First-principles data

compound, symmetry, system, experimental value, functional, result
Hf6Nb2Mn11, R-3m, "u: 5.7, double counting: fixed, bands: r2scan, kelvin: 600", -, r²SCAN+DMFT at 600 K with U = 5.7 eV and a fixed double counting, magnetic-ion PDOS normalized to the total DOS at the poorer DMFT gap edge (0 when the gap is absent or determined by a wide band) 0.00 %
monoclinic calcium magnesium dioxide (CaMgO2), P21/c, -, -, r2SCAN, ΔHf -3.0 eV atom⁻¹
rhombohedral InGa2Ge3, R3m, -, -, r2SCAN, volume 23 Å3/atom
orthorhombic AlHf2O3, Cmcm, -, -, r2SCAN, volume 15 Å3/atom
orthorhombic Ba2SrPb2Sn4, Cmmm, -, -, r²SCAN+rVV10, magnetic moment per atom 0.0 Bohr magnetons per atom
triclinic Cu9Mg8Fe3Sb4O27, P1, -, -, r²SCAN+U, ΔHf -1.8 eV atom⁻¹
trigonal Sn2Ge2Sb5, P-3m1, -, -, r²SCAN+rVV10, volume 28 Å3/atom
monoclinic Ca3WInAs5, Cm, -, -, r2SCAN, magnetic moment per atom 0.0 Bohr magnetons per atom
tetragonal Ni6Ir, I4/mmm, -, -, r2SCAN, density 11.50 g cm⁻³; decomposition energy (negative if stable) 53 meV atom⁻¹; cohesive energy (E_coh) 4.96 eV atom⁻¹; DOS at EF 1.26 per eV per atom
orthorhombic W2Ga3Si, Cmce, non-spin-polarized, -, r2SCAN, ΔHf 0.0 eV atom⁻¹
rhombohedral Sc2GaTiO6, R-3, -, -, HSE06, theoretical band-gap energy 4.3 eV
rhombohedral Zr9C, R3m, -, -, r2SCAN, volume 22 Å3/atom
KCoO2, P4/nmm, -, -, HSE06, magnetic moment per atom 0.0 Bohr magnetons per atom
monoclinic Mn3ZnN, P21/m, -, Mn3ZnN (Pm-3m): volume 11.88 Å³/atom (diffraction), r2SCAN, volume 12 Å3/atom
CO2, Pbcn, -, -, "diffusion Monte Carlo on cohesion (with LDA's fixed nodes, against r²SCAN)", cohesive energy correction ΔE_coh from diffusion quantum Monte Carlo -0.06 eV atom⁻¹
orthorhombic V6Fe3B, Cmcm, -, -, r2SCAN, magnetic moment per atom 0.0 Bohr magnetons per atom
trigonal NiBTe3, P-31c, -, -, r²SCAN+rVV10, volume 22 Å3/atom
triclinic SrCaMoO5, P-1, -, -, r2SCAN, volume 14 Å3/atom
rhombohedral BaLaMnFeO6, R3, -, -, r²SCAN+U, magnetic moment per atom 0.8 Bohr magnetons per atom
triclinic BaAlO2(O2), P1, -, -, r2SCAN, density 4.06 g cm⁻³; decomposition energy (negative if stable) 46 meV atom⁻¹; cohesive energy (E_coh) 5.25 eV atom⁻¹
triclinic CuIn3Si2, P-1, -, -, r2SCAN, ΔHf 0.0 eV atom⁻¹
trigonal Rh24SiB23, P-3m1, -, -, r2SCAN, density 9.26 g cm⁻³; decomposition energy (negative if stable) 27 meV atom⁻¹; cohesive energy (E_coh) 6.21 eV atom⁻¹; DOS at EF 0.14 per eV per atom
monoclinic W3Se5S5, P21, -, -, HSE06, theoretical band-gap energy 1.6 eV
rhombohedral Li2RuNbO6, R-3, -, -, r2SCAN, magnetic moment per atom 0.0 Bohr magnetons per atom
ScSi2O6, P3, -, -, r2SCAN, density 2.63 g cm⁻³; decomposition energy (negative if stable) 89 meV atom⁻¹; cohesive energy (E_coh) 6.40 eV atom⁻¹
Co2NiCu5, R-3m, -, -, r2SCAN, ΔHf 0.0 eV atom⁻¹
monoclinic FePdAs, Pm, -, -, r2SCAN, magnetic moment per atom 0.0 Bohr magnetons per atom
CoAuO2, R-3m, -, -, r2SCAN, ΔHf -0.9 eV atom⁻¹
tetragonal MnSnO4, I41md, -, -, r²SCAN+U, density 6.15 g cm⁻³; decomposition energy (negative if stable) 58 meV atom⁻¹
Hg2S2O7, P2, (011) surface, -, r2SCAN, surface energy σ 0.1 J m⁻²
orthorhombic PbMnZrO5, Pbam, -, -, r²SCAN+U+rVV10, ΔHf -2.4 eV atom⁻¹
triclinic P2S7, P-1, -, -, r²SCAN+rVV10, bulk modulus 13 GPa